Calculated properties

vdW-DF-C09 gives GeBi2Te4 [R-3m] (-1% biaxial strain in the (10-10) plane) a directionally averaged hole effective mass (harmonic mean) of 0.048 m₀, a strain energy of 1.852 meV atom⁻¹ and an average in-plane normal stress (+ tensile, − compressive) of -0.813 GPa.
r²SCAN predicts that Ti2Co2SiGe [P21/m] (at 8 GPa) has an a-axis lattice constant of 6.051 Å, a lattice parameter b of 3.677 Å, a lattice constant c of 6.830 Å, a volumetric mass density of 6.870 g/cm³, a mean NN distance of 2.370 Å and an average nearest-neighbor distance at the 12-coordinate Co site of 2.595 Å.
GGA-PBEsol predicts that K2MgP2Rb2 [R-3m] has an electron effective mass of 0.21 m₀.
rev-vdW-DF2+SOC predicts that InMgRhZr [F-43m] has a computed E_gap of 0.42 eV.
r²SCAN predicts that C14H20CuF12N2O2 [P2/c] has a magnetic moment of 0.02 μ_B/atom.
PET-OMat-S (machine-learned potential) gives AlIr4Nb2Ti [R-3m] an average volume per atom of 15.7 Å³ per atom.
Stillinger-Weber (force field) gives Cd8S5Se2Te [P3m1] a bulk modulus B0 of 57 GPa.
PET-OMat-S (machine-learned potential) predicts that AlCoSi [Pnma] has a formation energy per atom of -0.48 eV per atom.
OFR2 gives Ir4Cu3Al [I4/mmm] a computed E_gap of 0.00 eV.
AM05 gives Hg3Rb2S8Ti2 [P-1] an electron effective mass of 1.97 m₀.
DD-r2SCANH gives 2H-molybdenum ditelluride [P63/mmc] (+1.5% shear, axes [11-20] and [0001]) a computed E_gap of 1.13 eV. When unstrained MoTe2 (2H, P63/mmc) is measured, the band gap is 1.0 eV.
r2SCAN+rVV10 gives SnIrSSe3 [Pm] a bulk modulus B0 of 57 GPa.
HISS gives C30H10F6N2O4S2 [P21/c] a computed direct gap Eg,dir of 1.684 eV.
DFT-LDA predicts that BiLi [Pm-3m] has a formation energy per atom of -0.41 eV per atom.
r²SCAN predicts that Cr3MnPt12 [Im-3m] has a magnetic moment of 0.82 μ_B/atom.
AM05 gives Al2Ba3O6 [I4/mmm] a directionally averaged hole effective mass (harmonic mean) of 1.089 m₀.
PBEsol+DMFT predicts that NbS5Se3Sn2Ti [Pm] has a largest long-lived d-shell local moment in the paramagnetic state of 0.151 Bohr magnetons, an instantaneous d-shell moment (maximum over sites) of 1.662 Bohr magnetons and a ratio of the quasiparticle effective mass to the band mass of 1.104.
r²SCAN gives V2CTe [P63/mmc] an elastic tensor component C33 of 244.4 GPa, an elastic tensor component C44 of 43.74 GPa, a Voigt-Reuss-Hill Poisson ratio ν_VRH of 0.333, a longitudinal sound speed in the polycrystalline material of 5.596 km/s, an aggregate shear-wave velocity VS of 2.801 km/s and a θD from elastic constants of 389.6 K.
r²SCAN predicts that delta′-niobium nitride [P63/mmc] (+1.12% shear, axes [0001] and [1-100]) has a density of states within about 0.2 eV of the Fermi energy of 0.180 states/eV per atom, a mean Fermi velocity ⟨vF⟩ of 4.544 10⁵ m/s, a strain energy of 0.869 meV atom⁻¹ and a tangential stress of 2.338 GPa.
r²SCAN gives Ga2HfIr2Mg2Zr [P-4m2] a formation energy per atom of -0.57 eV per atom.
GGA-PBEsol predicts that Pb2Y2ZnW2O12 [R-3] has a directionally averaged hole effective mass (harmonic mean) of 0.953 m₀.
vdW-DF-cx predicts that L12 CoPt3 has an average volume per atom of 14.2 Å³ per atom. In the lab, it shows a volume of 14.06 Å³/atom (diffraction).
GW (G₀W₀@r2SCAN) predicts that LaBiAl2O6 [P-3m1] has a computed E_gap of 3.46 eV.
MACE-MPA-0 (machine-learned potential) gives Zr2SnC [P63/mmc] (on the lattice of Zr2GeC) a bulk modulus B0 of 247 GPa.